Calculated properties

compound & space group & case & theory & remark & result & expt. \\
\hline
zinc blende AgI & - & - & RPBE & of the electrons alone, at long wavelengths & optical index n 2.16; birefringence Δn 0.000 & refractive index 2.22 (sphalerite, at 589 nm); AgI (iodyrite, P63mc): size of the birefringence 0.01 (single crystal, at 589 nm) \\
cubic Nb$_{3}$Au & Pm-3n & - & r2SCANh & - & V/N 18 Å^3/atom & volume 17.73 Å³/atom (diffraction) \\
MnP-type PtGe & - & - & PET-MAD (a learned potential that was trained on r2SCAN), at its own relaxed structure and not DFT's & - & formation enthalpy -0.5 eV/atom & formation enthalpy -91 kJ/mol (by direct synthesis calorimetry) \\
tetragonal EuSe$_{2}$ & I4/mcm & - & BEEF-vdW & - & calculated energy band gap 0.0 eV & - \\
rock salt CrN & Fm-3m & - & RPBE & - & V/N 9 Å^3/atom & volume 8.92 Å³/atom (diffraction) \\
xenotime YPO$_{4}$ & - & - & GGA-PBE & - & lattice parameter a 6.976 Å; c-axis length 6.055 Å & a = 6.882, c = 6.018 Å (zircon) \\
tetragonal KAg$_{2}$SbS$_{4}$ & I-42m & - & r²SCAN & - & formation enthalpy -0.5 eV/atom & - \\
NbCo3 & P63mc & - & vdW-DF3-opt2 & - & magnetic moment per atom 0.5 Bohr magnetons per atom & NbCo3 (C15, Fd-3m): saturation moment per atom 0.128 μB \\
stannite-type Cu$_{2}$CoSnS$_{4}$ & - & - & AM05 & - & m$_{spin}$(Co) 1.77 μ_B & - \\
rhombohedral CoCO$_{3}$ & R-3c & - & vdW-DF-cx, Reuss's bound, as under hydrostatic pressure & - & bulk modulus B$_{0}$ 126 GPa & bulk modulus 125 GPa \\
MgCu2-type ZrZn$_{2}$ & - & - & rev-vdW-DF2 & - & magnetic moment per atom 0.3 Bohr magnetons per atom & saturation moment per atom 0.05667 μB (quoted from earlier work) \\
ZnAl$_{2}$O$_{4}$ spinel & - & - & SCAN & - & lattice parameter a 8.063 Å & a = 8.086 Å (spinel, X-ray diffraction) \\
trigonal EuZn$_{2}$P$_{2}$ & P-3m1 & - & GGA-PBE & - & longitudinal elastic wave velocity 4.60 km/s; shear-wave speed 2.70 km/s; θ$_{D}$ 328 K & - \\
rock-salt NaF & Fm-3m & - & LAK & - & calculated E$_{g}$^dir 7.34 eV & band gap 11.5 eV \\
CoGa3 & P42/mnm & - & r2SCAN-L & - & magnetic moment per atom 0.0 Bohr magnetons per atom & - \\
scheelite-type CaMoO4 & I41/a & - & r2SCAN+D3 & - & ε$_{∞}$ 3.79 & - \\
defect chalcopyrite HgGa$_{2}$S$_{4}$ & - & - & LAK & - & V/N 24 Å^3/atom & volume 22.21 Å³/atom (diffraction) \\
O'3-NaNiO$_{2}$ & C2/m & - & vdW-DF3-opt2, Reuss's bound, as under hydrostatic pressure & - & bulk modulus B$_{0}$ 116 GPa & bulk modulus 119.6 GPa (monoclinic Jahn-Teller distorted layered, 290 K, high-pressure neutron powder diffraction) \\
rock-salt KCl & Fm-3m & - & HSE & - & TO phonon wavenumber at the Brillouin zone centre 131 cm⁻¹ & zone-centre TO phonon 142 cm⁻¹ (infrared reflectivity oscillator fit) \\
tetragonal HgIn$_{2}$Se$_{4}$ & I-4 & - & r2SCAN0 & - & calculated energy band gap 2.4 eV & band gap 1.45 eV \\
Ag2Mo2O7 & P-1 & - & r2SCAN+D4 & - & lattice parameter a 6.071 Å; unit-cell parameter b 7.441 Å; c-axis length 7.644 Å; lattice angle α 111.59 °; β 92.20 °; unit-cell parameter γ 113.83 ° & a = 6.095, b = 7.501, c = 7.681 Å (single crystal, single-crystal XRD, on the paper's own axes) \\
orthorhombic Ta$_{3}$N$_{5}$ & Cmcm & - & revPBE & - & V/N 13 Å^3/atom & volume 12.82 Å³/atom (diffraction) \\
1T-ZrS$_{2}$ & P-3m1 & - & GGA-PBE & - & V/N 26 Å^3/atom & - \\
cubic NaClO$_{3}$ & - & - & BEEF-vdW & - & V/N 15 Å^3/atom & volume 14.05 Å³/atom (diffraction) \\
rock-salt CaTe & Fm-3m & - & vdW-DF2 & - & calculated energy band gap 1.8 eV & optical gap 4.1 eV \\
orthorhombic Mn$_{3}$B$_{4}$ & Immm & - & RPBE & - & lattice parameter a 2.968 Å; unit-cell parameter b 3.013 Å; c-axis length 12.752 Å & a = 2.96, b = 3.032, c = 12.86 Å (diffraction, on the paper's own axes) \\
tetragonal TlInTe$_{2}$ & - & - & optB86b-vdW & - & longitudinal elastic wave velocity 2.49 km/s; shear-wave speed 1.43 km/s; θ$_{D}$ 147 K & Debye temperature 148 K (TlSe type) \\
schafarzikite (FeSb$_{2}$O$_{4}$) & - & - & HSE06, corrected for spin-orbit coupling & - & calculated energy band gap 2.0 eV & - \\
tetragonal HoPO$_{4}$ & I4$_{1}$/amd & - & vdW-DF3-opt2 & - & formation enthalpy -3.2 eV/atom & formation enthalpy -1972 kJ/mol (powder, 298.15 K, oxide-melt solution calorimetry) \\
foordite (SnNb$_{2}$O$_{6}$) & - & structure relaxed at the r²SCAN level & HSE06 with spin-orbit coupling & - & calculated E$_{g}$^dir 2.63 eV & - \\
monoclinic TaNi$_{3}$ & P2$_{1}$/m & - & MACE-MPA-0 (a learned potential that was trained on PBE), at its own relaxed structure and not DFT's & - & formation enthalpy -0.4 eV/atom & - \\
C15 ErPt$_{2}$ & - & - & PBE0 & - & lattice parameter a 7.591 Å & a = 7.575 Å (diffraction) \\